{"compound": "KBaHg2Sn2", "space_group": "No. 164", "method": "r2SCAN", "remark": "the magnetic order is undecided", "maximum local magnetic moment [Bohr magnetons]": 0.09, "saturation magnetic polarisation Js [T]": 0.04, "magnitude of the spin polarisation P at the Fermi energy [%]": 62, "energy of the lowest non-ferromagnetic order relative to the ferromagnetic state [meV per magnetic atom]": 3}
{"compound": "CsCu2Si", "space_group": "R-3m", "method": "r2SCAN", "cell volume per atom [Å³/atom]": 24.3}
{"compound": "La2Bi3Te3I9", "space_group": "No. 8", "method": "HSE06+D3", "calculated minimum direct band gap [eV]": 2.12, "crystallographic density Dx [g/cm3]": 6.10, "energy relative to the most stable decomposition products [meV/atom]": 50}
{"compound": "NaAuS", "space_group": "No. 63", "method": "HSE06", "net spin moment [Bohr magnetons per atom]": 0.00}
{"compound": "anti-post-perovskite V3PN", "method": "r2SCAN+rVV10", "heat of formation [eV per atom]": -1.10}
{"compound": "Cs2BeInBr5", "space_group": "No. 140", "method": "r2SCAN+rVV10", "net spin moment [Bohr magnetons per atom]": 0.00}
{"compound": "LiTaO3", "space_group": "No. 167", "method": "r2SCAN+rVV10", "highest hole effective mass in any crystal direction [m0]": 2.835, "energy separation to the next band at the valence band maximum [eV]": 0.17, "Nv*K* (electrons)": 8.0}
{"compound": "cubic Pb2MgTeO6", "method": "r2SCAN, of the electrons alone, at long wavelengths", "refractive index": 2.260, "optical birefringence": 0.000}
{"compound": "CaCu2ThS4", "space_group": "No. 164", "method": "r2SCAN", "calculated minimum direct band gap [eV]": 0.84}
{"compound": "BaGa2Ge2", "space_group": "I4/mmm", "method": "PBEsol with the coupling to phonons", "Sommerfeld constant γ [mJ/(mol K²)]": 9.35}
{"compound": "ScAl3C2O2", "space_group": "No. 166", "method": "r2SCAN", "remark": "without LO-TO splitting", "top zone-centre optical mode [cm⁻¹]": 748}
{"compound": "Mo3Re", "space_group": "Fm-3m", "method": "linear response in r2SCAN", "λep (r2SCAN)": 1.01, "expt.": "Mo0.75Re0.25 (alloy, Im-3m): electron–phonon coupling constant 0.742 (by McMillan's formula, McMillan formula)"}